{"formula": "In2B2PSb3", "sg": "P3m1", "xc": "DFT (PBEsol)", "average volume per atom [Å^3/atom]": 23.3}
{"formula": "TaAlO4", "sg": "P-4m2", "xc": "SevenNet-0 (machine-learned potential)", "average volume per atom [Å^3/atom]": 10.0, "measured": "TaAlO4 (C2/m): volume 11.73 Å³/atom (diffraction)"}
{"formula": "GaIn3Te4", "sg": "I422", "case": "-2.4% axial strain in the [001] direction", "xc": "optB88-vdW", "average volume per atom [Å^3/atom]": 32.6}
{"formula": "Zn3Se2Te", "sg": "P3m1", "xc": "DFT (PBEsol)", "average volume per atom [Å^3/atom]": 24.2}
{"formula": "SnZnMgO4", "sg": "Imma", "xc": "rigid-ion Morse (force field)", "average volume per atom [Å^3/atom]": 11.5}
{"formula": "KYPt2P2", "sg": "Pmm2", "xc": "DFT (PBE)", "average volume per atom [Å^3/atom]": 20.9}
{"formula": "ScPb2TaO6", "sg": "Pmm2", "case": "Pmm2 order with 67% unlike pairs", "xc": "MACE-MPA-0 (machine-learned potential)", "average volume per atom [Å^3/atom]": 14.2}
{"formula": "WTi2Si2Ge4", "sg": "C2", "case": "+1.6% axial strain in the [010] direction", "xc": "MACE-MPA-0 (machine-learned potential)", "average volume per atom [Å^3/atom]": 15.2}
{"formula": "RuHfSr2O6", "sg": "I4/m", "case": "-1.2% axial strain in the [110] direction", "xc": "SevenNet-l3i5 (machine-learned potential)", "average volume per atom [Å^3/atom]": 13.1}
{"formula": "Rh3ScC", "sg": "Pm-3m", "xc": "DFT (PBEsol)", "average volume per atom [Å^3/atom]": 13.2}
{"formula": "Ga6AsSb5", "sg": "Cm", "case": "-1% biaxial strain in the (001) plane", "xc": "PET-MAD-S 1.6 (machine-learned potential)", "average volume per atom [Å^3/atom]": 27.4}
{"formula": "SnGe", "sg": "Fm-3m", "xc": "DFT (PBEsol)", "average volume per atom [Å^3/atom]": 23.9}
{"formula": "willemite-II Si3N4", "case": "biaxial ε_∥ = -1%, (111) plane", "xc": "DFT (PBE)", "average volume per atom [Å^3/atom]": 9.6, "measured": "unstrained Si3N4 (P63/m): volume 10.39 Å³/atom (150 K, diffraction)"}
{"formula": "In3AgNi", "sg": "P3m1", "case": "biaxial ε_∥ = -0.5%, (10-10) plane", "xc": "PET-MAD-S 1.6 (machine-learned potential)", "average volume per atom [Å^3/atom]": 19.7}
{"formula": "HfMoSe3Te", "sg": "P3m1", "xc": "r2SCAN+rVV10", "average volume per atom [Å^3/atom]": 23.9}
{"formula": "GeSi4C5", "sg": "P3m1", "xc": "DFT (PBE)", "average volume per atom [Å^3/atom]": 10.8}
{"formula": "Pt4GeSi3", "sg": "Cmc21", "case": "biaxial ε_∥ = -0.5%, (001) plane", "xc": "r2SCAN meta-GGA", "average volume per atom [Å^3/atom]": 15.4}
{"formula": "Bi", "sg": "Fm-3m", "xc": "PET-OMAD-S (machine-learned potential)", "average volume per atom [Å^3/atom]": 30.1, "measured": "Bi (R-3m): volume 35.39 Å³/atom (diffraction)"}
{"formula": "Ge8S3Se5", "sg": "C2/m", "case": "under 1 GPa pressure", "xc": "DFT (PBE)", "average volume per atom [Å^3/atom]": 21.2}
{"formula": "LiCu4PBi2", "sg": "P4/mmm", "xc": "WC", "average volume per atom [Å^3/atom]": 20.6}
{"formula": "NiZr6Te2", "sg": "P-62m", "case": "biaxial ε_∥ = -2.4%, (10-10) plane", "xc": "DFT-LDA", "average volume per atom [Å^3/atom]": 19.6}
{"formula": "Ti2PbSrO6", "sg": "I-42m", "xc": "PET-OMAD-S (machine-learned potential)", "average volume per atom [Å^3/atom]": 11.9}
{"formula": "InB5As2Sb4", "sg": "P3m1", "xc": "PET-MAD-S 1.6 (machine-learned potential)", "average volume per atom [Å^3/atom]": 18.7}
{"formula": "Ni2InBi", "sg": "Pmn21", "case": "+2.4% uniaxial strain along [010]", "xc": "PET-OMat-S (machine-learned potential)", "average volume per atom [Å^3/atom]": 17.9}